DFT results

Compound  Space group  Case  measured  Method  Remark  Result
trigonal Zn2Cd4S5Te  P3m1  -  -  r²SCAN+D3(BJ)  -  me* 0.15 m_e
cubic titanium disilicide  Fm-3m  -  TiSi2 (C54, Fddd): density = 4.126 g/cm³ (X-ray)  PBE  -  crystal density 3.284 g/cm³; mean NN distance 2.576 Å; lattice parameter a 5.948 Å; mean distance between the titanium site and the 8 closest atoms 2.576 Å
AuCu3-type In3Y  -  -  -  r²SCAN  -  second-order elastic constant C44 29.14 GPa; νH 0.294; polycrystalline longitudinal sound velocity 3.675 km/s; transverse elastic wave velocity in the polycrystal 1.984 km/s; Debye temperature ΘD from the average sound velocity 226.7 K
trigonal GeBiSb3Te7  P3m1  -  -  rev-vdW-DF2  -  lattice parameter a 4.327 Å; length of lattice vector c 23.67 Å; crystal density 6.662 g/cm³; mean NN distance 3.043 Å; shortest Sb–neighbor distance in the first coordination shell 3.027 Å; maximum distance from Sb to its first-shell neighbors 3.199 Å
Ni4MnAg3  I4/mmm  -  -  PBEsol  -  near-Fermi-level density of states (DOS, window half-width ≈ 0.2 eV) 0.989 states/eV per atom; spin polarisation near the Fermi level -55.83 %; maximum site-projected spin moment 3.645 Bohr magnetons
MgTiO3  P4mm  -  MgTiO3 (R-3): band gap = 3.7 eV (298 K)  mBJ  -  calculated energy band gap 4.19 eV
monoclinic Ni2Co2SiGe3  Pm  -2% uniaxial strain along [010]  -  PBE  -  calculated energy band gap 0.00 eV
monoclinic Cu6SbAsS8  Pm  -  -  PET-OMAD-S (machine-learned potential)  -  Hill shear modulus 26.54 GPa; VRH-averaged elastic modulus E 71.63 GPa
orthorhombic GeSi3O8  Pmmm  -  -  PBEsol  -  lattice parameter a 2.734 Å; unit-cell parameter b 6.004 Å; length of lattice vector c 6.033 Å; crystal density 4.778 g/cm³; mean NN distance 1.787 Å
AlB7N8  Cmm2  -2% uniaxial strain along [001]  -  PET-OMat-S+D3(BJ) (machine-learned potential)  -  volume 9.2 Å³ per atom
tetragonal NbLi2Se2  P-4m2  P-4m2 order with 100% unlike pairs  -  SevenNet-0 (machine-learned potential)  doubtful: it relaxed to a cell whose proportions differ from the given one's by over 8%  energy measured from that of the P-4m2 ordering with an unlike-pair fraction of 67% 12.87 meV per atom
CdZnO2  P-4m2  +1.2% biaxial strain in the (001) plane  -  PET-MAD-S 1.6 (machine-learned potential)  without LO-TO splitting  highest Γ-point phonon frequency 493 cm-1
tetragonal SnSiGe2  P-4m2  +1.2% uniaxial strain along [001]  -  PBE  -  average transverse strain -0.310 %
cubic perovskite lead metastannate  Pm-3m  -  PbSnO3 (Fd-3m): band gap = 2.8 eV (powder, UV-vis diffuse reflectance)  PBEsol  -  calculated lowest direct bandgap 1.977 eV
La2ScAlO6  I4/m  -  -  PET-OMat-S (machine-learned potential)  -  lowest zone-centre optic mode frequency (negative when imaginary) -113.2 cm-1
rhombohedral PtPbAs2  R3m  at 4 GPa  -  PBE  -  volume 26.2 Å³ per atom
rhombohedral BiNaSe2  R-3m  -  -  MACE-MPA-0 (machine-learned potential)  -  volume 27.7 Å³ per atom
trigonal mercury(II) sulfide  P3_121  -  -  PBE  doubtful  near-Fermi-level density of states (DOS, window half-width ≈ 0.4 eV) 0.285 states/eV per atom
erniggliite (Tl2As2SnS6)  -  -  -  r²SCAN  -  hole conductivity effective mass (directional harmonic mean) 1.859 m_e
tetragonal PdTa  P4/nmm  -  -  PBE  -  in-plane ρ0 × λ (⊥ c) 9.973 10⁻¹⁶ Ω m²; ρλ along the c-axis 19.06 10⁻¹⁶ Ω m²
tetragonal VFe4C2P  I4/mcm  -  -  PBE  -  lattice parameter a 5.584 Å; length of lattice vector c 9.690 Å
bütschliite CaK2C2O6  -  -2% biaxial strain in the (10-10) plane  -  LDA  -  strain energy 3.908 meV per atom; average in-plane stress (tensile positive) -2.492 GPa
GaSc3N4  Cm  -  -  PBE  -  volume 13.2 Å³ per atom
Cu4SbAs  P4mm  -2% uniaxial strain along [100]  -  PBEsol  -  volume 14.7 Å³ per atom
orthorhombic Mn5La4As8  Amm2  -  -  PBE  -  E_form -0.75 eV per atom
hexagonal boron nitride  P-6m2  -  BN (F-43m): volume = 5.91 Å³/atom (diffraction)  LDA  -  volume 8.5 Å³ per atom
monoclinic NiPtSi2  P2_1  +2% biaxial strain in the (001) plane  -  PBEsol  -  volume 13.6 Å³ per atom
hexagonal Co6MoNb  P-6m2  -  -  r²SCAN  -  E_form 0.05 eV per atom
rhombohedral Pt2CsSe3  R-3m  -  -  LDA  -  me* 0.35 m_e
cubic Cu3Mg3As4  P-43m  -  -  AM05  -  E_form -0.12 eV per atom
cubic tungstia  Pm-3m  +0.5% biaxial strain in the (001) plane  unstrained WO3 (P21/c): volume = 13.24 Å³/atom (diffraction)  rSCAN  -  volume 13.9 Å³ per atom
Mg3ZnO4  R-3m  +0.5% uniaxial strain along [11-20]  -  rigid-ion Morse (force field)  without LO-TO splitting  highest Γ-point phonon frequency 715 cm-1